ScGaAlN3 in I4mm (at 10 GPa) was studied in HSE06, where its calculated smallest direct gap equals 1.919 eV.
Within HISS, Sr2CuGa in R3m is found to have a density of states within about 0.2 eV of the Fermi level of 0.650 states/eV per atom.
Within evGW@r²SCAN, BeZnCd4Te6 in Cm is found to have a calculated band gap of 2.40 eV.
Within PBEsol, YTiSi in P4/nmm is found to have a lowest optical phonon at the zone centre (negative if imaginary) of 128.9 cm⁻¹.
Within MACE-MPA-0 (machine-learned potential), CsAuZnTe2 in Cmme is found to have a bulk modulus of 16 GPa.
La2ZnCd in Pmm2 was studied in PET-MAD-S 1.6 (machine-learned potential), where its volume equals 27.8 Å³/atom.
Within PET-OMat-S (machine-learned potential), TaTi2MoP4 in Pmm2 is found to have a volume of 15.3 Å³/atom.
ZnAt2 in P4_2/nmc was studied in r²SCAN+D4+SOC, where its volume equals 40.2 Å³/atom.
CsAuF6 in R-3m (+0.5% isotropic strain within the (0001) plane) was studied in PBEsol, where its lowest optical phonon at the zone centre (negative if imaginary) equals -25.52 cm⁻¹.
Within HSE06, Zr3Ni in P4/mmm is found to have a formation energy of -0.15 eV/atom.
Within LDA, LiLu2NbO6 in R3 is found to have a calculated smallest direct gap of 3.753 eV.
Within r²SCAN+rVV10, K2PbHfTe4 in P2/m (pressurized to 2 GPa) is found to have a volume of 32.6 Å³/atom.
Within r2SCAN, B4N2AsP in Pm (pressurized to 1.5 GPa) is found to have a density of states within about 0.2 eV of the Fermi level of 0.013 states/eV per atom.
Within r²SCANh+SOC, RbNaZn2P2 in P-3m1 is found to have a calculated smallest direct gap of 1.777 eV.
Pb4SnS4Se in R-3m was studied in r2SCAN, where its calculated smallest direct gap equals 0.417 eV.
Within HSE06, Ti3VC2As2 in P3m1 (in the Ti3VC2Sb2 lattice) is found to have a density of states within about 0.2 eV of the Fermi level of 0.384 states/eV per atom.
BTaO4 in F-43m was studied in r2SCAN (remark: without LO-TO splitting), where its highest zone-center phonon equals 1163 cm-1.
Within HSE06, Rh3CuGa2 in P-3m1 is found to have a density of states within about 0.2 eV of the Fermi level of 0.293 states/eV per atom.
PbSnO3 in Cmcm was studied in HSE06, where its calculated band gap equals 3.22 eV. In the lab, PbSnO3 (Fd-3m) shows a band gap of 2.8 eV (powder, UV-vis diffuse reflectance).
Within HSE06+BSE, ScInGa2N4 in Cm (on the lattice of ScInAl2N4) is found to have a refractive index at 589 nm with excitons of 2.889.
Rb3Cr3Se2S4 in P1 was studied in revTPSS (remark: doubtful: it includes the strain energy of another functional's geometry), where its energy of mixing from RbCrSe2 and RbCrS2 in the R3m structure equals 8.456 meV/atom.
Within r2SCAN, ZrAgGa2 in P4/mmm (+3% (001) biaxial strain, out-of-plane dimension fixed) (remark: without LO-TO splitting) is found to have a highest zone-center phonon of 198 cm-1.
W3SiGe5 in C2 (strained +3.6% in shear between [001] and [010]) was studied in PBEsol, where its energy relative to the unstrained cell equals 6.171 meV/atom and its shear stress equals 3.757 GPa.
Within vdW-DF, Mo2Ni in I4/mcm is found to have a formation energy of 0.08 eV/atom.